When indium(III) arsenate in Cmcm is calculated with GGA-PBE, the hole mass (harmonic mean over directions) is 1.642 m_e, the shear modulus (Hill average) is 35.56 GPa, the Young's modulus (Hill average) is 91.98 GPa, the Poisson's ratio (Hill average) is 0.293 and the longitudinal speed of sound in a polycrystal is 4.889 km/s. When 2H-tungsten diselenide (biaxially strained by +2% in the (0001) plane) is calculated with PBE0, the theoretical band gap is 2.01 eV. Experiment gives unstrained WSe2 (2H, P63/mmc) a band gap of 1.2 eV. We ran r²SCAN on Al1 N1 O4 in I$\bar{4}$ and found that its theoretical smallest direct gap is 7.305 eV. When InGa2N3 in P63mc (-1% biaxial strain in the (0001) plane) is calculated with GGA-PBE, the theoretical band gap is 0.44 eV. When Ag2 In1 Sn1 in P3m1 (biaxially strained by +2% in the (0001) plane) is calculated with GGA-PBEsol, the energy relative to the unstrained cell is 4.042 meV/atom and the mean in-plane stress, positive in tension is 1.586 GPa. We ran BLYP on Al6 Cu1 Ir1 in P$\bar{6}$m2 (remark: doubtful: it includes the strain energy of another functional's geometry) and found that its formation energy is -0.32 eV/atom. When Nb1 Se4 Ti1 in Cmmm is calculated with GGA-PBEsol, the formation energy is -0.84 eV/atom. When Al1 Ga1 In1 P3 in P3m1 (with the lattice vectors of InGaAlAs$_{3}$) is calculated with GGA-PBE, the theoretical smallest direct gap is 0.384 eV. We ran GGA-PBE on zinc silicon nitride in P3m1 and found that its elastic constant C13 is 76.54 GPa, its elastic constant C33 is 366.4 GPa, its elastic constant C44 is 71.73 GPa, its Poisson's ratio (Hill average) is 0.268, its longitudinal speed of sound in a polycrystal is 7.838 km/s and its transverse speed of sound in a polycrystal is 4.412 km/s. When O4 Ta1 V1 in Cmc2$_{1}$ (P = 5 GPa) is calculated with r2SCAN+rVV10, the largest spin moment on one atom is 1.889 μB. We ran GGA-PBE on Al2 Bi1 La1 O6 in R3 and found that its volume is 11.3 Å³/atom. We ran GGA-PBEsol on In3GaN4 in C2/m (-1.6% biaxial strain in the (001) plane) and found that its lattice constant a is 10.02 Å, its lattice constant b is 4.509 Å, its lattice constant c is 9.162 Å, its density is 8.419 g/cm³, its mean distance to the nearest neighbour is 2.192 Å and its shortest distance from Ga to its first shell of neighbours is 2.138 Å. We ran r²SCAN on N3 Nb2 Ta1 in Pmn2$_{1}$ (biaxially strained by +0.8% in the (001) plane) and found that its density of states within about 0.4 eV of the Fermi level is 0.076 states/eV per atom, its energy relative to the unstrained cell is 3.408 meV/atom and its mean in-plane stress, positive in tension is 6.029 GPa. When TiVGe4 in F222 (-0.8% biaxial strain in the (001) plane) is calculated with GGA-PBEsol, the lattice constant a is 4.865 Å, the lattice constant b is 8.350 Å, the lattice constant c is 8.692 Å, the density is 7.324 g/cm³, the mean distance to the nearest neighbour is 2.585 Å and the shortest distance from V to its first shell of neighbours is 2.588 Å. We ran GGA-PBE on a sheet of SnMoS4 and found that its density of states within about 0.2 eV of the Fermi level is 0.377 states/eV per atom. When Pb2SnCd2Se5 in R3m is calculated with GGA-PBEsol, the theoretical smallest direct gap is 0.311 eV. When Ag1 Al2 Cu1 in P$\bar{6}$m2 is calculated with PET-OMat-S (machine-learned potential), the volume is 15.2 Å³/atom. We ran SCAN on Ba1 Fe2 O6 Ti1 in R3 (ε = +2% along [0001], all other strain components zero) and found that its magnetic moment is 0.00 μB/atom. We ran LDA on Mn2AuAl in P4/mmm and found that its formation energy is 0.04 eV/atom. When beta-Bi$_{2}$Pd (uniaxially strained by -3.6% along [110]) is calculated with PBE+D3(BJ), the lowest optical phonon at the zone centre (negative if imaginary) is 33.66 cm⁻¹. We ran r²SCAN on a sheet of SnGeBi4Se8 (+0.5% biaxial strain in its plane) (remark: doubtful) and found that its ionization potential is 5.86 eV. We ran PET-OMAD-S (machine-learned potential) on Bi1 S3 Tl1 in R3c (P = 0.5 GPa) and found that its volume is 25.4 Å³/atom. We ran GGA-PBEsol on Cu1 Sn1 in P6/mmm (biaxially strained by +2.4% in the (0001) plane) and found that its density of states within about 0.2 eV of the Fermi level is 0.388 states/eV per atom, its energy relative to the unstrained cell is 5.143 meV/atom and its mean in-plane stress, positive in tension is 1.671 GPa. When Si2GeSn in R3m (+2.4% uniaxial strain along [1-100], other dimensions held) is calculated with PET-MAD-S 1.6 (machine-learned potential), the energy relative to the unstrained cell is 4.781 meV/atom and the uniaxial stress, positive in tension is 2.629 GPa.